Simulation summary

Q: What does HSE06 give for cubic Bi4Au3La3 (I-43d, no. 220) (under 0.5 GPa)?
A: The lattice constant a is 10.33 Å, the density is 11.10 g/cm³, the mean distance to the nearest neighbour is 2.983 Å, the shortest distance from Au to its first shell of neighbours is 2.905 Å, the longest distance from Au to its first shell of neighbours is 3.164 Å and the change in volume is -0.639 %.

Q: What does rev-vdW-DF2 give for VTiNbS6 (Cm) (-2.25% uniaxial strain along [010])?
A: The lattice constant a is 17.12 Å, the lattice constant b is 3.204 Å, the lattice constant c is 6.241 Å, the density is 3.906 g/cm³, the mean distance to the nearest neighbour is 2.406 Å and the shortest distance from Ti to its first shell of neighbours is 2.399 Å.

Task: estimate the r2SCAN result for tetragonal PbAl8 (I4/mmm, no. 139) (remark: doubtful: the k-mesh, or the interpolation on it, may be too coarse).
Answer: lattice constant a 8.948 Å and lattice constant c 4.017 Å

Q: What does r2SCAN give for Hf4InGa (Cmmm)?
A: The lattice constant a is 4.820 Å, the lattice constant b is 10.71 Å, the lattice constant c is 4.824 Å, the density is 11.98 g/cm³, the mean distance to the nearest neighbour is 2.973 Å and the shortest distance from In to its first shell of neighbours is 2.974 Å.

Task: estimate the rev-vdW-DF2 result for monoclinic TiHf2Te6 (C2/m, no. 12).
Answer: lattice constant a 17.74 Å, lattice constant b 3.860 Å, lattice constant c 8.263 Å, density 7.242 g/cm³, mean distance to the nearest neighbour 2.829 Å and β of the conventional cell 108.4 °

Task: estimate the r2SCAN result for monoclinic ZnCd3Mg2O6 (P2/m, no. 10) (uniaxially strained by -1.5% along [010]).
Answer: lattice constant a 5.621 Å, lattice constant b 3.139 Å, lattice constant c 8.044 Å, density 6.402 g/cm³, mean distance to the nearest neighbour 2.100 Å and shortest distance from O to its first shell of neighbours 1.915 Å

Task: estimate the r2SCAN result for TaNbN2 (P-3m1) (+1.5% biaxial strain in the (11-20) plane).
Answer: lattice constant a 2.944 Å, lattice constant c 5.956 Å, density 11.36 g/cm³, mean distance to the nearest neighbour 2.237 Å, shortest distance from Nb to its first shell of neighbours 2.271 Å and longest distance from Nb to its first shell of neighbours 2.281 Å

Task: estimate the r2SCAN result for ScGaInAlN4 (Pm).
Answer: lattice constant a 5.315 Å, lattice constant b 3.322 Å, lattice constant c 5.824 Å, density 5.047 g/cm³, mean distance to the nearest neighbour 1.964 Å and β of the conventional cell 90.14 °

Task: estimate the r2SCAN result for Ni6SiGe (R-3m) (+1% uniaxial strain along [0001]).
Answer: lattice constant a 4.939 Å, lattice constant c 24.49 Å, density 8.722 g/cm³, mean distance to the nearest neighbour 2.453 Å, shortest distance from Ni to its first shell of neighbours 2.449 Å and longest distance from Ni to its first shell of neighbours 2.532 Å

Task: estimate the r2SCAN+rVV10 result for Ge5Te6 (R-3m).
Answer: lattice constant a 4.078 Å, lattice constant c 61.78 Å, density 6.318 g/cm³, mean distance to the nearest neighbour 2.836 Å, shortest distance from Te to its first shell of neighbours 2.781 Å and longest distance from Te to its first shell of neighbours 3.162 Å

Task: estimate the PBEsol result for orthorhombic lithium metagermanate (Li2GeO3) (Cmc21, no. 36).
Answer: lattice constant a 9.616 Å, lattice constant b 5.464 Å, lattice constant c 4.852 Å, density 3.505 g/cm³ and mean distance to the nearest neighbour 1.809 Å
As measured, it has a = 9.634, b = 5.481, c = 4.843 Å (diffraction, on the paper's own axes) and a density of 3.5 g/cm³ (single crystal, 293 K, ultrasonic velocity).

Q: What does r2SCAN give for monoclinic Co6Rh (C2/m, no. 12) ((001)-plane biaxial strain: +0.5%)?
A: The lattice constant a is 10.95 Å, the lattice constant b is 2.570 Å, the lattice constant c is 6.161 Å, the density is 9.414 g/cm³, the mean distance to the nearest neighbour is 2.476 Å and the shortest distance from Co to its first shell of neighbours is 2.452 Å.

Q: What does PBEsol give for orthorhombic Co3Ge (Cmcm, no. 63) (without spin polarization)?
A: The lattice constant a is 6.247 Å, the lattice constant b is 7.501 Å, the lattice constant c is 3.685 Å, the density is 9.594 g/cm³ and the mean distance to the nearest neighbour is 2.356 Å.

Task: estimate the r2SCAN+D3(BJ) result for orthorhombic AlGaSe3 (Cmc21, no. 36) (uniaxially strained by -1% along [001]).
Answer: lattice constant a 3.799 Å, lattice constant b 19.71 Å, lattice constant c 6.162 Å, density 4.804 g/cm³, mean distance to the nearest neighbour 2.400 Å and shortest distance from Se to its first shell of neighbours 2.346 Å

Task: estimate the r2SCAN result for tetragonal TaNbVO6 (P42nm, no. 102) (opposite spins on successive (001) layers).
Answer: lattice constant a 4.776 Å, lattice constant c 9.085 Å, density 6.745 g/cm³ and mean distance to the nearest neighbour 1.995 Å

Q: What does r2SCAN give for β-Sn (I41/amd) (+1.2% uniaxial strain along [001])?
A: The lattice constant a is 5.844 Å, the lattice constant c is 3.254 Å, the density is 7.096 g/cm³, the mean distance to the nearest neighbour is 3.033 Å, the shortest distance from Sn to its first shell of neighbours is 3.033 Å and the longest distance from Sn to its first shell of neighbours is 3.254 Å.
Measurements on unstrained Sn (beta-Sn, tetragonal, I41/amd) find a = 5.83, c = 3.182 Å (powder, XRD). Measurements on unstrained Sn (white tin, I41/amd) find a density of 7.3 g/cm³ (293 K).

Task: estimate the r2SCAN result for tetragonal Ag2Tl2SeS (P4mm, no. 99).
Answer: lattice constant a 4.260 Å, lattice constant c 8.226 Å, density 8.184 g/cm³ and mean distance to the nearest neighbour 2.874 Å

Q: What does r2SCAN give for post-aragonite calcium carbonate (under 4 GPa)?
A: The lattice constant a is 4.921 Å, the lattice constant b is 4.781 Å, the lattice constant c is 4.269 Å, the density is 3.309 g/cm³, the mean distance to the nearest neighbour is 1.513 Å and the shortest distance from C to its first shell of neighbours is 1.280 Å.
In the lab, CaCO3 (calcite, R-3c) at ambient pressure shows a density of 2.71 g/cm³ (at STP).

Task: estimate the PBEsol result for Ca2Ti2S3O3 (Fmm2).
Answer: lattice constant a 8.165 Å, lattice constant b 9.850 Å, lattice constant c 7.746 Å, density 3.413 g/cm³ and mean distance to the nearest neighbour 2.113 Å

Q: What does rev-vdW-DF2 give for PF3 (P63) (at 2 GPa)?
A: The lattice constant a is 5.430 Å, the lattice constant c is 4.607 Å, the density is 2.484 g/cm³, the mean distance to the nearest neighbour is 1.610 Å, the shortest distance from P to its first shell of neighbours is 1.610 Å and the longest distance from P to its first shell of neighbours is 1.610 Å.

Task: estimate the r2SCAN result for tetragonal Y2SiCrO8 (I-4, no. 82) (under 6 GPa).
Answer: lattice constant a 4.903 Å, lattice constant c 10.97 Å, density 4.861 g/cm³, mean distance to the nearest neighbour 1.764 Å, shortest distance from Si to its first shell of neighbours 1.647 Å and longest distance from Si to its first shell of neighbours 1.647 Å

Task: estimate the r2SCAN result for Sr3Ga2As4 (C2/m).
Answer: lattice constant a 14.25 Å, lattice constant b 4.249 Å, lattice constant c 10.22 Å, density 4.723 g/cm³, mean distance to the nearest neighbour 2.650 Å and β of the conventional cell 127.1 °
In the lab, Sr3Ga2As4 (C2/c) shows a density of 4.847 g/cm³ (single crystal, 200 K, calculated from X-ray cell).

Q: What does r2SCAN give for RuZrNbN2 (R3m) (-3% uniaxial strain along [0001])?
A: The lattice constant a is 3.159 Å, the lattice constant c is 21.32 Å, the density is 8.467 g/cm³, the mean distance to the nearest neighbour is 2.137 Å, the shortest distance from Ru to its first shell of neighbours is 2.022 Å and the longest distance from Ru to its first shell of neighbours is 2.022 Å.

Task: estimate the r2SCAN result for TaNb2Ni2Al7 (Cm) (+1% biaxial strain in the (100) plane).
Answer: lattice constant a 13.46 Å, lattice constant b 5.449 Å, lattice constant c 4.985 Å, density 6.128 g/cm³, mean distance to the nearest neighbour 2.647 Å and shortest distance from Al to its first shell of neighbours 2.589 Å

Q: What does HSE06 give for CaMgHg2Zn3S7 (Cm) (at 1 GPa)?
A: The lattice constant a is 29.15 Å, the lattice constant b is 4.005 Å, the lattice constant c is 5.612 Å, the density is 4.575 g/cm³, the mean distance to the nearest neighbour is 2.399 Å and the shortest distance from S to its first shell of neighbours is 2.319 Å.

Task: estimate the r2SCAN+D3(BJ) result for orthorhombic tin monoxide (SnO) (Pmn21, no. 31).
Answer: lattice constant a 3.307 Å, lattice constant b 5.747 Å, lattice constant c 4.037 Å, density 5.832 g/cm³, mean distance to the nearest neighbour 2.122 Å and shortest distance from O to its first shell of neighbours 2.122 Å
When SnO (romarchite, P4/nmm) is measured, the density is 6.398 g/cm³ (X-ray density).

Task: estimate the r2SCAN+rVV10 result for monoclinic C6Cl4S6Fe2 (C2/m, no. 12) (under 2 GPa).
Answer: lattice constant a 12.12 Å, lattice constant b 7.643 Å, lattice constant c 8.692 Å, density 2.170 g/cm³, mean distance to the nearest neighbour 1.725 Å and mean distance from the Fe site to its 3 nearest neighbours 1.743 Å

Task: estimate the r2SCAN result for monoclinic Ir3Ba2O8 (C2/m, no. 12) ((001)-plane biaxial strain: -1.2%).
Answer: lattice constant a 11.79 Å, lattice constant b 6.394 Å, lattice constant c 5.514 Å, density 8.328 g/cm³, mean distance to the nearest neighbour 2.088 Å and shortest distance from Ir to its first shell of neighbours 1.990 Å

Q: What does r2SCAN give for orthorhombic PtNiPdSi2 (Pmc21, no. 26) ((100)-plane biaxial strain: +2.4%)?
A: The lattice constant a is 2.810 Å, the lattice constant b is 6.997 Å, the lattice constant c is 6.847 Å, the density is 10.27 g/cm³, the mean distance to the nearest neighbour is 2.404 Å and the shortest distance from Si to its first shell of neighbours is 2.377 Å.

Task: estimate the HSE06+D3 result for monoclinic B2Br3I3 (Pm, no. 6).
Answer: lattice constant a 6.893 Å, lattice constant b 7.533 Å, lattice constant c 7.065 Å, density 3.333 g/cm³, mean distance to the nearest neighbour 1.976 Å and β of the conventional cell 119.3 °

Task: estimate the r2SCAN result for orthorhombic Ge2Si11C (Imm2, no. 44) (under 3 GPa).
Answer: lattice constant a 3.719 Å, lattice constant b 3.723 Å, lattice constant c 37.01 Å, density 3.021 g/cm³, mean distance to the nearest neighbour 2.266 Å and shortest distance from Ge to its first shell of neighbours 2.333 Å

Task: estimate the HSE06 result for SrMg2Sb2O8 (R-3).
Answer: lattice constant a 5.177 Å, lattice constant c 22.89 Å, density 4.760 g/cm³, mean distance to the nearest neighbour 1.989 Å, shortest distance from O to its first shell of neighbours 1.850 Å and longest distance from O to its first shell of neighbours 2.076 Å